Calculated properties

* InN, (11-20) film, about 7 Å thick: DFT-PBEsol a-axis lattice constant 5.716 angstrom, b 6.129 angstrom, mean nearest-neighbour (NN) spacing 2.099 angstrom, thickness t measured between outermost atomic centres 5.406 angstrom
* C11b WSi$_{2}$, neutral Si antisite on the W site, in-plane strain: -3.6% biaxial, plane: (001), cell size: 27 atoms, μ_W at the W-rich limit: PET-OMat-S (machine-learned potential) E$_{form}$ 4.81 eV
* ordered GaP$_{0.25}$As$_{0.75}$ (Cm, monoclinic), (010) surface plane, slab thickness = 6.0 Å: HSE06@PBE computed minimum direct energy gap 1.304 eV; vs experiment: GaP0.25As0.75 (alloy, F-43m): band gap = 1.72 eV (film, photoluminescence)
* Zr2Mo2C3Si (P63mc), Sc substituting for Zr (6-fold site), 8.33% Sc: DFT-PBEsol D(E) averaged from about 0.4 eV below to about 0.4 eV above E$_{F}$ 0.372 states/eV per atom
* MnFePt (P3m1, trigonal): DFT-PBEsol D(E) averaged from about 0.2 eV below to about 0.2 eV above E$_{F}$ 1.240 states/eV per atom, mean magnitude of the group velocity on the Fermi surface 3.299 10⁵ m/s
* MgCuO2 (Amm2, no. 38): MACE-MPA-0 (machine-learned potential) formation energy from the elements -1.68 eV/atom
* perovskite RbMnF3 (Pm-3m), neutral Mn vacancy, 30-atom cell: DFT (LDA) total magnetization of the cell 3 μ_B, maximum atom-resolved spin moment 4.770 μ_B
* Sc$_{2}$GaAlO$_{6}$ (R3, rhombohedral), neutral Sc vacancy (site 2 of 2), 40-site supercell, all Δμ = 0 relative to the elemental phases: SevenNet-l3i5+D3(BJ) (machine-learned potential) E$_{form}$ 11.76 eV
* wurtzite BN, Ti atom occupying a B lattice site, on 1 of 24 sublattice sites: WC (remark: doubtful: it includes the strain energy of another functional's geometry) substitution energy E$_{sub}$ 5.47 eV
* GaAl$_{2}$Sb$_{3}$ (P3m1, trigonal): HSE06@PBE computed maximum gap around the Fermi energy 1.113 eV, computed HOMO-LUMO energy gap ΔE$_{HL}$ 1.113 eV
* Sn$_{3}$GeSi$_{2}$ (Imm2, orthorhombic): PBE+D3(BJ) (remark: doubtful: it includes the strain energy of another functional's geometry) formation energy from the elements 0.14 eV/atom
* 3R-NbS2 (R3m), sheet, 1 layer: DFT (LDA) D(E) averaged from about 0.2 eV below to about 0.2 eV above E$_{F}$ 0.921 states/eV per atom
* BaSr$_{3}$F$_{4}$I$_{4}$, atomically thin sheet: MACE-MPA-0 (machine-learned potential) (remark: doubtful: the cell and its end members may not have kept one structure) ΔE$_{mix}$ vs. isostructural 2D SrFI and 2D BaFI 7.974 meV/atom
* ordered In$_{0.5}$Ga$_{0.5}$N (P3m1, trigonal), (11-20) surface plane, slab thickness = 6.7 Å: DFT-PBEsol surface energy per unit area 1.39 J m-2
* VCoCu (I4mm, tetragonal): DFT-PBE (remark: doubtful) D(E) averaged from about 0.2 eV below to about 0.2 eV above E$_{F}$ 0.607 states/eV per atom, spin polarisation in the vicinity of the Fermi level 15.38 %
* Sc3In3GaN7 (Cm), neutral In vacancy (site 1 of 3), 42-atom cell: DFT-PBEsol (remark: doubtful: the moment doesn't fit the electron count, so bands are partly filled on this k-mesh) total magnetization of the cell 1.985 μ_B, maximum atom-resolved spin moment 0.231 μ_B